When ScPtPdIn (F-43m, No. 216) (-2.4% equibiaxial strain in (111)) is calculated with MACE-MPA-0 (machine-learned potential) (remark: without LO-TO splitting), the highest Γ-point phonon frequency is 206 cm-1.
In experiments on BaSiN2 (Cmce), the optical gap is 4.1 eV (roughly, at an unstated temperature). We ran DFT (LDA) on BaSiN2 (I-42d, No. 122) and found that its calculated minimum direct band gap is 2.437 eV.
We ran DFT (r2SCAN) on MgSrCu2 (P63/mmc) (on the lattice of MgLaCu2) and found that its calculated bandgap is 0.00 eV.
We ran r2SCAN+rVV10 on V6Mo3MnCr2 (Cmmm, No. 65) ([010] axis strained uniaxially by -1.2%) and found that its calculated bandgap is 0.00 eV.
When LiRuGa2 (Fm-3m) is calculated with PBEsol+DMFT, the largest screened d-shell local moment in the paramagnetic phase is 0.079 μ_B, the largest equal-time local magnetic moment of any d shell is 1.422 μ_B and the quasi-particle mass in units of the bare band mass is 1.108.
When AgZnGe (F-43m) is calculated with DFT-PBEsol, the bulk modulus B is 82 GPa.
We ran SevenNet-0 (machine-learned potential) on Pd2AgSn (Fm-3m, No. 225) and found that its lowest q = 0 optical phonon frequency ν_opt (minus sign if imaginary) is 78.31 cm-1.
When BaTl2Se4 (Cccm, No. 66) is calculated with PET-OMat-S (machine-learned potential), the enthalpy of formation is -0.74 eV/atom.